Calculated properties

ZnAlAsS in R3m; perturbation theory (r²SCAN); clamped-ion permittivity ε∞ used for AMSET transport calculations: 6.7
SrCu9Zn2 in I41/amd, wavelength: 633, thickness: 10; PBEsol, from the optical spectrum; plasma frequency ωp of the free electrons: 4.50 eV
Ag3 Mg1 Y2 in P-3m1, trigonal; DFT-PBEsol; resistivity of a square wire of width 8 nm at 300 K: 77.9 μΩ-cm
La2 Mg1 Ni1 O6 in R-3, rhombohedral; the Bethe-Salpeter equation for an X-ray absorption spectrum (on r²SCAN's bands); BSE absorption cross-section at the first O K-edge peak: 1.72 Mb
ThIr2Si2 in P4/nmm, (001) surface; DFT-r2SCAN; specific surface energy: 1.88 J/m^2
Ba1 Cu1 Mg2 in Cmcm, orthorhombic; DFT-r2SCAN; magnetization M: 0.00 μB per atom
Bi2 Zr1 in Pnnm, orthorhombic; r²SCAN+rVV10; formation enthalpy: -0.39 eV per atom
Lu2O3 in Ia-3; DFT-r2SCAN; maximum zone-center phonon frequency without the nonanalytic correction: 615 cm-1; position of the strongest Raman peak between 120 and 400 cm⁻¹: 393 cm-1; scattering efficiency S of the strongest band at Raman shifts from 120 to 400 cm⁻¹: 94.9 10⁻⁹ per cm and steradian; fraction of the full spectrum's integrated Raman intensity due to the strongest line from 120 to 400 cm⁻¹: 64 %; total Raman efficiency S_tot in the 120–400 cm⁻¹ window without LO lines: 105.8 10⁻⁹ per cm and steradian; vs expt.: highest zone-centre phonon = 612 cm⁻¹ (Raman)
Bi2SeS2 in R-3m; phonons at Γ and the response to a field (r²SCAN+rVV10); total (electronic + ionic) dielectric constant passed to AMSET: 58.1; effective polar phonon frequency in energy units: 26 meV
Cd4 Hg1 Se5 in R3m, rhombohedral; r²SCAN+rVV10; density ρ: 6.09 g/cm^3; formation energy ΔEcp relative to the most competing phases: 7 meV atom⁻¹; E_coh per atom: 2.58 eV per atom
Eu1 Ge4 In2 Ir4 in I-42m, tetragonal; Boltzmann equation in r²SCAN (remark: without scattering by electrons or spins); lattice thermal conductivity anisotropy κ_max/κ_min at 300 K (r2SCAN): 1.04; smallest principal value of the lattice thermal conductivity tensor at 300 K calculated with the r²SCAN functional: 3.47 W/(m·K); r2SCAN BTE lattice thermal conductivity at 300 K, averaged over x, y and z: 3.51 W/(m·K)
YRu3B2 in P6/mmm, (30-31) surface; DFT-r2SCAN; specific surface energy: 2.40 J/m^2
FeB-type manganese monoboride, species: O2; DFT-r2SCAN; energy liberated on incorporation of O2: 7.63 eV per molecule; first-step gravimetric O2 capacity: 60.8 %
O3 Sr1 in Aea2, orthorhombic; r²SCANh (remark: without LO-TO splitting); highest Γ-point phonon frequency: 949 cm-1
As1 S2 Y4 in Cmcm, orthorhombic; DFT-r2SCAN; shear modulus G: 38 GPa; Young's modulus: 100 GPa
Ba3 O13 V4 in C2/c, monoclinic; DFT-HSE06; calculated min. direct gap: 4.74 eV; density ρ: 3.99 g/cm^3; formation energy ΔEcp relative to the most competing phases: -5 meV atom⁻¹
zircon-type scandium phosphate; r²SCAN+D4; formation enthalpy: -3.22 eV per atom
Au1 In1 Ti6 in Pm-3, cubic; DFT-r2SCAN; magnetization M: 0.00 μB per atom
Ba1 O2 Sr1 in R-3m, rhombohedral; HSEsol (remark: without LO-TO splitting); highest Γ-point phonon frequency: 424 cm-1
LiNiO2 (lithium nickel oxide) in C2/m, monoclinic; DFT-r2SCAN (remark: the magnetic order is undecided); highest magnetic moment on any atom: 0.84 Bohr magnetons; unsigned degree of spin polarisation at EF: 100 %
TaBO4 (tantalum borate) in I41/amd, tetragonal; HSE06, on the structure from r²SCAN; HSE06 electronic dielectric constant: 4.48
Ba1 Mo2 O6 Sr1(211) surface in Fm-3m, cubic; DFT-r2SCAN; specific surface energy: 1.44 J/m^2
Sb1 Sc2 Te1 in P63/mmc, hexagonal; DFT-r2SCAN; λ⟨ω²⟩ (r2SCAN): 114 meV²; ω_log (r2SCAN): 17.6 meV; μ₀H_c(0 K): 0 mT
In3 Se4 in R-3m, rhombohedral; DFT-r2SCAN; 300 K resistivity of 8-nm-wide square nanowires from r2SCAN, corrected for spin-orbit interaction where applicable: 93.9 μΩ-cm; Drude scattering time τ at 300 K: 4.49 fs; r2SCAN Ziman electron-phonon resistivity at 77 K, SOC-corrected where applicable: 22.60 μΩ-cm; r2SCAN plasma frequency: 3.31 eV; r2SCAN phonon-limited temperature coefficient of resistivity α at 300 K with any correction for spin-orbit coupling: 0.340 % per K; r2SCAN electrical resistivity anisotropy ratio (max/min, including any SOC correction): 7.47